Formula & Symmetry & Case & lab value & Theory & Remark & Result \\
\hline
triclinic C$_5$H$_{12}$Cl$_2$N$_4$OZn & P$\bar{1}$ & - & - & rVV10 & doubtful & mean electron effective mass 2.92 m_e \\
Nb5VCoCu & Pmm2 & - & - & HSE & - & density of states within about 0.2 eV of the Fermi level 0.638 states/eV per atom \\
spinel Ge$_3$N$_4$ & - & (110) plane strained biaxially by -1.6% & unstrained Ge3N4 (Fd-3m): refractive index 2.4 (Brillouin scattering combined with laser ultrasonics) & mBJ & - & onset of strong absorption (10 per μm) 5.417 eV; reflectance at 589 nm 15.58 %; refractive index at 589 nm 2.304; extinction coefficient at 589 nm 0.000; refractive index at 193 nm 2.959; extinction coefficient at 193 nm 0.503 \\
Mg2SnCdSe4 & C2/m & - & - & GGA-PBEsol & - & volume 22.4 Å³/atom \\
Au4MnTe4 & I-42m & - & - & GGA-PBEsol & - & net magnetic moment 0.43 μB/atom \\
tetragonal MgMnCu$_2$N & P4/mmm & - & - & r²SCAN & - & formation energy 0.01 eV/atom \\
orthorhombic ScSi$_2$ & Cmcm & +1.5% [010]/[100] shear strain & - & r²SCAN & - & density of states within about 0.2 eV of the Fermi level 0.357 states/eV per atom; energy relative to the unstrained cell 0.991 meV/atom; shear stress 1.246 GPa \\
monoclinic Cu$_4$CoSi$_2$S$_7$ & C2 & - & - & HSE & not the ground state & net magnetic moment 0.21 μB/atom \\
trigonal CaCd$_2$P$_2$ & P$\bar{3}$m1 & (0001) plane strained biaxially by +2% & unstrained CaCd2P2 (P-3m1): band gap 1.58 eV (powder, photoluminescence) & PBE0@PBE & - & calculated smallest direct gap 2.018 eV \\
triclinic AgSb$_2$F$_{12}$ & P$\bar{1}$ & - & - & GAM & - & calculated band gap 0.00 eV \\
monoclinic Ni$_3$PtPd$_3$Al & C2/c & - & - & GGA-PBEsol & - & net magnetic moment 0.21 μB/atom \\
orthorhombic InB$_3$N$_2$P$_2$ & Pmm2 & - & - & AK13 & - & reflectance at 589 nm 28.18 %; refractive index at 589 nm 2.748; extinction coefficient at 589 nm 1.121; refractive index at 193 nm 2.395; extinction coefficient at 193 nm 0.677 \\